First-principles data

InLuZn (P-62m) by hybrid DFT (HSE06) -> formation energy per atom -0.44 eV/atom
ZrIrCu (Cmcm), at 5 GPa by SevenNet-0 (machine-learned potential) (remark: without LO-TO splitting) -> ω_max(Γ) 208 cm⁻¹
chalcopyrite CuGaSe2 (I-42d), -1.6% uniaxial strain along [100] by r2SCAN+D3(BJ)-ATM -> V/N 21.5 Å3/atom [lab value: unstrained CuGaSe2 (I-42d): volume = 21.76 Å³/atom (293 K, diffraction)]
In2PAs (C2/m) by DFT-PBEsol -> polycrystalline transverse sound velocity 2.326 km s⁻¹, Debye temperature from elastic wave velocities 257.4 K
GdCo2Si2 (I4/mmm) by PBEsol+DMFT -> max. long-lived d moment (PM state) 0.135 μB, instantaneous d-shell moment (maximum over sites) 1.376 μB, effective mass enhancement 1.229
Ta2V2C3 (R3m), keeping the Ta2Nb2C3 lattice by DFT (r2SCAN) -> density of electronic states g(E) within roughly 0.2 eV on either side of the Fermi level 0.493 states/eV per atom
zinc metastannate (Amm2), keeping the ZnGeO3 lattice by hybrid DFT (HSE06) -> computed minimum vertical band gap 2.230 eV [lab value: unstrained ZnSnO3 (R-3): band gap = 3.7 eV (powder, optical absorption)]
YCuSTe (R-3m) by PET-OMAD-S (machine-learned potential) -> formation energy per atom -1.15 eV/atom
Y3Ag4InO8 (R-3m) by MACE-MPA-0 (machine-learned potential) -> lowest optical phonon frequency at Γ (imaginary shown as negative) 14.41 cm⁻¹
Ba2Bi2O5 (P21/c) by hybrid DFT (HSE06) -> computed bandgap energy 3.10 eV
K4Na2PSb (P-6m2) by HISS -> Debye temperature from elastic wave velocities 227.3 K
Na2SnZrS4 (P2/m) by SevenNet-l3i5 (machine-learned potential) -> V/N 22.8 Å3/atom
ZrGaAl2 (I4/mmm), at 5 GPa by rVV10 (remark: without LO-TO splitting) -> ω_max(Γ) 313 cm⁻¹
Ca4TaNbN6 (C2) by hybrid DFT (HSE06) -> bulk modulus B_0 126 GPa
CaInCrF6 (P312), on the lattice of CaInVF6 by DFT (LDA) -> net magnetic moment μ 0.33 μ_B/atom
Hg4BrCl5I2 (Fmm2) by rVV10 -> V/N 31.4 Å3/atom
ZrTiVN3 (Imm2) by DFT-PBEsol -> formation energy per atom -1.60 eV/atom
Ti2NbSn (Fm-3m) by DFT (r2SCAN) -> electron-phonon coupling strength λ 0.418, electron mean free path (EMFP) at 300 K 3.870 nm
SrLaPd2 (P4/mmm) by hybrid DFT (HSE06) (remark: doubtful) -> average band velocity magnitude at E_F 4.302 10⁵ m/s
InAuSb2 (Cmmm) by TM -> density of electronic states g(E) within roughly 0.2 eV on either side of the Fermi level 0.508 states/eV per atom
NaGdSe2 (R-3m) by mBEEF -> max. atomic spin moment m_s 6.846 μB
Ti2Mo2C3 (C2/m), +2.25% (001) biaxial strain by hybrid DFT (HSE06) -> computed bandgap energy 0.00 eV
BiInF4 (C2/c) by hybrid DFT (HSE06) -> formation energy per atom -2.17 eV/atom
Ga4AsSb3 (P-4m2) by DFT (r2SCAN) (remark: doubtful: two programs disagree under PBEsol) -> unit cell dimension c 12.01 angstrom